First-principles data

At the CHGNet 0.3.0 (machine-learned potential) level, copper zinc tin sulfide (space group I4̄2m) (-0.8% biaxial strain in the (001) plane) shows an average volume per atom of 20.3 Å^3/atom. As measured, unstrained Cu2ZnSnS4 (I-4) has a volume of 20.02 Å³/atom (293 K, diffraction). At the PET-OMAD-S (machine-learned potential) level, Ti₂Zr (space group I4/mmm) shows an average volume per atom of 18.5 Å^3/atom. According to Stillinger-Weber (force field), HgZnSeTe (space group R3m) has an average volume per atom of 27.7 Å^3/atom. At the PBEsol level, Ba2Ni5Ge4 (space group C2/m) (-0.8% biaxial strain in the (010) plane) shows an average volume per atom of 18.3 Å^3/atom. At the LDA level, GaCuOTe (space group R3m) (at 2 GPa) shows an average volume per atom of 15.0 Å^3/atom. According to r2SCAN, Zn₄MgO₅ (space group I4̄m2) has an average volume per atom of 11.8 Å^3/atom. According to PBE, ZrHfC₂ (space group P4/mmm) has an average volume per atom of 12.8 Å^3/atom. At the GFN1-xTB (tight binding) level, Al₅P₄As (space group I4̄m2) shows an average volume per atom of 21.5 Å^3/atom. At the MACE-MPA-0 (machine-learned potential) level, KLaTiBiO6 (space group F-43m) shows an average volume per atom of 14.1 Å^3/atom. According to PET-MAD-S 1.6 (machine-learned potential), BiAlSc₂O₆ (space group R3) (+1% biaxial strain in the (0001) plane) has an average volume per atom of 11.7 Å^3/atom. At the PBE+U level, Mn₃AgO₂F₆ (space group P2₁/c) shows an average volume per atom of 13.1 Å^3/atom. At the PET-OMat-S (machine-learned potential) level, NiPdPt₂Ge₄ (space group Pm) (-4.5% uniaxial strain along [001]) shows an average volume per atom of 15.9 Å^3/atom.